| Crystal | Space group | measured | Functional | Spin moment per Ni atom [μ_B] |
|---|---|---|---|---|
| rhombohedral nickel monosulfide | - | NiS (nickel arsenide structure, P63/mmc): ordered moment = 1.7 μB (for Ni, low-temperature antiferromagnetic phase) | OFR2 | 0.00 |
| CdCl2-type nickel diiodide | R-3m, rhombohedral | ordered moment = 1.6 μB (for Ni, 4.2 K, neutron diffraction) | r2SCAN+D4 | 1.41 |